Computed values

When monoclinic ordered In₀.₅Ga₀.₅Se₀.₅Te₀.₅ (space group C2, #5) is calculated with HSE06@PBE, the computed Eg is 0.87 eV.
We ran DFT (r2SCAN) on the (010) surface of VW3 (space group Cmmm) (8.9 Å film) and found that its computed Eg is 0.00 eV.
We ran DFT (PBEsol) on a (11-20)-oriented surface of rhombohedral CoAuIn₂Al₂ (space group R-3m, #166) (4.2 Å slab) and found that its computed Eg is 0.00 eV.
We ran DFT (LDA) on a (11-20)-oriented surface of rhombohedral InAlNSb (space group R3m, #160) (3.8 Å slab) and found that its computed Eg is 1.53 eV.
When rhombohedral ordered Mg₀.₅Cd₀.₅S (space group R-3m, #166) is calculated with DFT (r2SCAN), the computed Eg is 1.94 eV.
We ran DFT (PBE) on a (100)-oriented surface of tetragonal LiBeAs (space group P4/nmm, #129) (11.3 Å slab) and found that its computed Eg is 1.21 eV.
We ran HSE06@PBE on monoclinic InAl₂N₃ (space group Cm, #8) and found that its computed Eg is 2.96 eV.
We ran HSEsol on a 2D slab of Bi₂SbAsSe₃Te₃ and found that its computed Eg is 1.08 eV.
When the (100) surface of InGaAl3As5 (space group Imm2) (4.1 Å film) is calculated with DFT (PBEsol), the computed Eg is 1.46 eV.
When hexagonal ordered Si₀.₅Ge₀.₅ (space group P6₃mc, #186) is calculated with DFT (r2SCAN), the computed Eg is 0.74 eV. Experimentally, Si0.5Ge0.5 (alloy, amorphous) has an optical gap of 1.45 eV (film, hydrogenated a-Si,Ge:H, about 50 at.% Ge, glow discharge, Tauc plot).
We ran DFT (PBE) on a (100)-oriented surface of monoclinic MgSiO₃ (magnesium metasilicate) (space group C2/m, #12) (12.6 Å slab) and found that its computed Eg is 4.50 eV. As measured, bulk MgSiO3 (enstatite, Pbca) has a band gap of 8.8 eV (300 K, normal-incidence specular reflectance).
When the (110) surface of ZnTe (space group F-43m) (15.0 Å film) is calculated with HSE06@PBE, the computed Eg is 2.51 eV. Experiment gives bulk ZnTe (zinc blende, F-43m) a band gap of 2.25 eV.
When the (100) surface of Ir3Rh (space group I4/mmm) (3.8 Å film) is calculated with DFT (PBEsol), the computed Eg is 0.00 eV.
We ran DFT (PBE) on γ-Nb₄N₃ and found that its computed Eg is 0.00 eV. In experiments on NbN0.75 (alloy), the band gap is 0 eV (metallic, no gap).
When CsCl-type PdMn is calculated with LAK, the computed Eg is 0.00 eV. As measured, PdMn (P4/mmm) has a band gap of 0 eV (metallic, no gap).
We ran DFT (PBEsol) on a (111)-oriented surface of alpha-iron (7.2 Å slab) and found that its computed Eg is 0.00 eV. Experimentally, bulk Fe (Im-3m) has a band gap of 0 eV (a metal, no gap).
When a (100)-oriented surface of orthorhombic SrCl₂ (strontium chloride) (space group Pnnm, #58) (13.2 Å slab) is calculated with DFT (PBEsol), the computed Eg is 5.04 eV. In the lab, bulk SrCl2 (Fm-3m) shows a band gap of 7.5 eV.
When a sheet of HfSbCl (space group P3m1) (1 layer) is calculated with DFT (LDA), the computed Eg is 0.00 eV.
When cubic Mg₃P₂ (magnesium phosphide) (space group Pn-3m, #224) is calculated with GW (G₀W₀@PBE), the computed Eg is 1.70 eV. When Mg3P2 (Ia-3) is measured, the band gap is 1.6 eV (approximate value).
We ran DFT (PBEsol) on monoclinic TiMoGe₂Si₂ (space group C2, #5) and found that its computed Eg is 0.00 eV.
We ran rev-vdW-DF2 on alpha-SnSe (space group Pnma) and found that its computed Eg is 0.55 eV. In the lab, it shows a band gap of 0.9 eV (orthorhombic).
We ran hybrid DFT (HSE06) on a (001)-oriented surface of orthorhombic indium monosulfide (5.9 Å slab) and found that its computed Eg is 1.29 eV. Experimentally, bulk InS (orthorhombic, Pnnm) has a band gap of 1.9 eV.
When the (100) surface of HfO2 (space group Pca21) (7.8 Å film) is calculated with HSE06@PBE, the computed Eg is 5.84 eV. As measured, bulk HfO2 (phase not stated) has a band gap of 5.8 eV.
When Mg3ZnF8 (space group Immm) is calculated with DFT (r2SCAN), the computed Eg is 6.40 eV.
We ran DFT (PBEsol) on triclinic ordered SnSe₁.₂₅S₀.₇₅ (space group P1, #1) and found that its computed Eg is 1.21 eV.
We ran DFT (LDA) on a (110)-oriented surface of tetragonal HfW₂CrN₂ (space group P4mm, #99) (6.4 Å slab) (remark: doubtful) and found that its computed Eg is 0.00 eV.
When trigonal SrGaSiH (space group P3m1, #156) is calculated with DFT (PBEsol), the computed Eg is 0.26 eV.
We ran HSEsol on monoclinic Na₂Li₂InVO₆ (space group Cm, #8) and found that its computed Eg is 4.03 eV.
We ran DFT (PBEsol) on a film, in (101) orientation, of Th₂Ag (about 9 Å thick, with mercury in place of the outermost silver) and found that its computed Eg is 0.00 eV.
We ran hybrid DFT (HSE06) on a (0001)-oriented surface of beta-molybdenum disilicide (6.6 Å slab) and found that its computed Eg is 0.00 eV.
We ran PBEsol+D3 on a sheet of MgSn3O4 (space group Amm2) (1 layer) and found that its computed Eg is 2.64 eV.
When monoclinic ordered Ge₁.₅SnSi₀.₅N₄ (space group Pm, #6) is calculated with AM05, the computed Eg is 1.20 eV.